Q: What does LDA give for CoCu2Ba2O2S2 (I4/mmm)?
A: The magnetic moment is 0.21 Bohr magnetons per atom.

Q: What does r²SCAN give for the silver ruthenium bromide Ag2RuBr6 (Fm-3m) (remark: not the ground state)?
A: The magnetic moment is 0.22 Bohr magnetons per atom.

Q: What does HSE give for the chromium gold selenide CrAuSe4 (P2/m)?
A: The magnetic moment is 0.00 Bohr magnetons per atom.

Q: What does r2SCAN+rVV10 give for the Rh-Co-Sn compound RhCo2Sn (P4/mmm)?
A: The magnetic moment is 0.89 Bohr magnetons per atom.

Task: estimate the r2SCAN+rVV10 result for the manganese fluoride MnF3 (Pm-3m).
Answer: magnetic moment 1.00 Bohr magnetons per atom

Task: estimate the HSEsol result for the Fe-Pd-Zn-Ag compound Fe4Pd6ZnAg (I4/mmm).
Answer: magnetic moment 1.25 Bohr magnetons per atom

In the lab, unstrained Mn2CoGa (F-43m) shows a saturation moment per atom of 0.5125 μB (polycrystal, 5 K, SQUID VSM magnetisation).
Task: estimate the HSE result for the Mn-Co-Ga compound Mn2CoGa (F-43m) (+3.6% biaxial strain in the (001) plane, other dimensions held).
Answer: magnetic moment 2.60 Bohr magnetons per atom

Task: estimate the r²SCAN result for the Ti-Co-Rh-Cu compound TiCoRhCu (F-43m).
Answer: magnetic moment 0.15 Bohr magnetons per atom

Q: What does rVV10 give for Pt2TiSe4Te2 (P-3m1) (-2% uniaxial strain along [11-20])?
A: The magnetic moment is 0.03 Bohr magnetons per atom.

Task: estimate the HSE result for the Co-Zn-Ga-Sn compound Co6ZnGaSn4 (P6/mmm) (on the lattice of Co6ZnGaGe4) (remark: doubtful: the cells may be in different spin or electronic states, so their differences needn't come from the stated change).
Answer: magnetic moment 0.26 Bohr magnetons per atom

Experiment gives unstrained MnGaGe (Cu2Sb type, P4/nmm) a saturation moment per atom of 0.553 μB.
Task: estimate the HSE result for the manganese gallium germanide MnGaGe (P4/nmm) (-2.4% uniaxial strain along [100], other dimensions held).
Answer: magnetic moment 1.25 Bohr magnetons per atom

Task: estimate the PBEsol+SOC result for Zr2Pr2O5S2 (I4/mmm).
Answer: magnetic moment 0.36 Bohr magnetons per atom

Task: estimate the PBEsol+SOC result for the praseodymium nickel boride PrNiB2 (Amm2).
Answer: magnetic moment 0.00 Bohr magnetons per atom

Q: What does LDA give for the manganese sulfide MnS2 (R-3m) (+3.6% biaxial strain in the (0001) plane)?
A: The magnetic moment is 0.97 Bohr magnetons per atom.

Task: estimate the HSE12s result for the nickel palladium oxide Ni2PdO4 (Cmmm) (remark: not the ground state).
Answer: magnetic moment 0.57 Bohr magnetons per atom

When unstrained Pt3Mn (Cu3Au type, Pm-3m) is measured, the saturation moment per atom is 1.01 μB (0 K, ordered state).
Task: estimate the GGA-PBEsol result for Cu3Au-type Pt3Mn (+2% biaxial strain in the (111) plane, other dimensions held).
Answer: magnetic moment 1.06 Bohr magnetons per atom

Task: estimate the LAK result for CrTiHfN3 (Imm2).
Answer: magnetic moment 0.37 Bohr magnetons per atom

Task: estimate the LDA (VWN) result for the chromium phosphide CrP (I41md) (on the lattice of VP).
Answer: magnetic moment 0.00 Bohr magnetons per atom

Task: estimate the OFR2 result for the Mo-Cu-Al compound MoCuAl2 (P4/mmm).
Answer: magnetic moment 0.13 Bohr magnetons per atom

Q: What does r2SCAN+D3(BJ) give for TbSBr (Pmmn) (remark: not the ground state)?
A: The magnetic moment is 2.00 Bohr magnetons per atom.

Q: What does PBEsol+SOC give for EuCuSF (P4/nmm)?
A: The magnetic moment is 1.74 Bohr magnetons per atom.

Task: estimate the GGA-PBEsol result for Mn5Mg2STe6 (R3m) (remark: not the ground state).
Answer: magnetic moment 1.76 Bohr magnetons per atom

Q: What does rMS-RPBEl give for the V-Hg compound V3Hg (Pm-3n)?
A: The magnetic moment is 0.56 Bohr magnetons per atom.

Measurements on unstrained Pd3Fe (Cu3Au type, Pm-3m) find a saturation moment per atom of 1.1 μB (atomically ordered, low temperature).
Q: What does r²SCAN give for L12 Pd3Fe (+4.5% biaxial strain in the (110) plane)?
A: The magnetic moment is 1.11 Bohr magnetons per atom.

Task: estimate the LDA result for CoNi2 (I4/mmm) (+1% biaxial strain in the (001) plane, other dimensions held).
Answer: magnetic moment 1.01 Bohr magnetons per atom

Q: What does HSE give for hexagonal SnMn3 (P63/mmc)?
A: The magnetic moment is 3.16 Bohr magnetons per atom.

Task: estimate the PBEsol+SOC result for the Ta-Co compound TaCo3 (Fmmm).
Answer: magnetic moment 0.57 Bohr magnetons per atom

Q: What does GGA-PBEsol give for V3Zr3C5N (P4/mmm)?
A: The magnetic moment is 0.03 Bohr magnetons per atom.

Q: What does PBEsol+SOC give for the Mn-Pt compound Mn3Pt (Pm-3m) (+3% biaxial strain in the (110) plane) (remark: doubtful)?
A: The magnetic moment is 0.55 Bohr magnetons per atom.

Task: estimate the GGA-PBEsol result for the cobalt platinum nitride Co3PtN (Pm-3m) (+2% biaxial strain in the (001) plane, other dimensions held).
Answer: magnetic moment 1.02 Bohr magnetons per atom

Task: estimate the WC result for Tb2O2S (P-3m1).
Answer: magnetic moment 2.40 Bohr magnetons per atom

Task: estimate the r2SCAN+rVV10 result for the chromium gallium sulfide CrGa2S4 (P-3m1) (+1.5% biaxial strain in the (0001) plane).
Answer: magnetic moment 0.55 Bohr magnetons per atom